MgCdSSe [Pmm2] was studied in revPBE, where its Debye temperature (elastic) equals 232.9 K.
Within PBEsol, VNbC2 [P-6m2] is found to have a Debye temperature (elastic) of 708.4 K.
Sn [P63/mmc] was studied in r²SCAN, where its Debye temperature (elastic) equals 215.6 K. Experiment gives Sn (phase not stated) a Debye temperature of 195 K (0 K, calorimetric, low-temperature limit).
Ga3Al2P2Sb3 [Imm2] was studied in PET-MAD-S 1.6 (machine-learned potential), where its Debye temperature (elastic) equals 315.3 K.
Within PBE, L12 Pd3Fe [Pm-3m] is found to have a Debye temperature (elastic) of 341.4 K.
lithium indium disulfide [P3m1] was studied in PBEsol, where its Debye temperature (elastic) equals 241.5 K.
Within BLYP, CsCl-type AlRh is found to have a Debye temperature (elastic) of 425.4 K.
Within PBEsol, ScCu2InO4 [C2/m] is found to have a Debye temperature (elastic) of 374.8 K.
TiHfCN [P4/mmm] was studied in PBE, where its Debye temperature (elastic) equals 659.2 K.
In3PAs2 [Imm2] was studied in GFN1-xTB (tight binding), where its Debye temperature (elastic) equals 200.8 K.
Within r²SCAN, RuGa2 [Fddd] (fixed RuAl2 cell) is found to have a Debye temperature (elastic) of 460.6 K. Experimentally, unstrained RuGa2 (orthorhombic TiSi2 type, Fddd) has a Debye temperature of 450 K (ceramic, from elastic constants, ultrasonic pulse echo).
Within PBE, bcc elemental iron is found to have a Debye temperature (elastic) of 481.6 K. In experiments on Fe (Im-3m), the Debye temperature is 467 K (α, bulk).
titanium(IV) oxide [C2/c] was studied in PBEsol, where its Debye temperature (elastic) equals 241.5 K. Experiment gives TiO2 (rutile, P42/mnm) a Debye temperature of 784.4 K (298 K, from elastic constants, Hill average of single-crystal elastic constants, ultrasonic pulse).
Within PBEsol, In2GaSb3 [Imm2] is found to have a Debye temperature (elastic) of 211.5 K.
B2Te5 [I4/m] was studied in PBE, where its Debye temperature (elastic) equals 195.0 K.
CuNbO3 [R-3c] was studied in PBEsol, where its Debye temperature (elastic) equals 401.5 K.
Within RPBE, wurtzite gallium monophosphide [P63mc] is found to have a Debye temperature (elastic) of 415.6 K. When GaP (sphalerite, F-43m) is measured, the Debye temperature is 446 K.
ZrMoC2 [P4/mmm] (fixed TaMoC2 cell) was studied in PBEsol, where its Debye temperature (elastic) equals 780.2 K.
Within EAM (force field), palladium is found to have a Debye temperature (elastic) of 244.9 K. In experiments on it, the Debye temperature is 275 K (fcc, calorimetric, approximate).
Within r²SCAN, HfWSi [P3m1] is found to have a Debye temperature (elastic) of 215.2 K.
LiYTe2 [R-3m] was studied in LDA, where its Debye temperature (elastic) equals 235.1 K.
NbSeF2 [P4/mmm] was studied in PBE, where its Debye temperature (elastic) equals 373.8 K.
Sn2ZrTiO6 [R3m] was studied in MACE-MPA-0 (machine-learned potential), where its Debye temperature (elastic) equals 265.6 K.
rock-salt aluminium nitride was studied in PET-OMAD-S+D3(BJ) (machine-learned potential), where its Debye temperature (elastic) equals 1223 K. In the lab, AlN (wurtzite, P63mc) shows a Debye temperature of 962 K (for T < 300 K).
Within PBE, YSc3GaN5 [R3m] is found to have a Debye temperature (elastic) of 648.3 K.
C11b niobium disilicide was studied in PBEsol, where its Debye temperature (elastic) equals 670.6 K. As measured, NbSi2 (P6222) has a Debye temperature of 579 K (calorimetric, low-temperature specific heat).
Within r²SCAN, In2GaAlO6 [P-6m2] is found to have a Debye temperature (elastic) of 565.1 K.
InAl2Sb3 [I-4m2] was studied in PBEsol, where its Debye temperature (elastic) equals 245.8 K.
Within PBE, PbGe2C3 [P3m1] is found to have a Debye temperature (elastic) of 495.6 K.
Within GFN1-xTB (tight binding), Cu [Fm-3m] is found to have a Debye temperature (elastic) of 219.4 K. In experiments on it, the Debye temperature is 344 K (fcc, 0 K, from elastic constants).
Within LDA, InNaO [P4/mmm] is found to have a Debye temperature (elastic) of 373.1 K.
chalcopyrite magnesium silicon nitride was studied in PBEsol, where its Debye temperature (elastic) equals 833.4 K. As measured, MgSiN2 (Pna21) has a Debye temperature of 900 K (polycrystal, from elastic constants).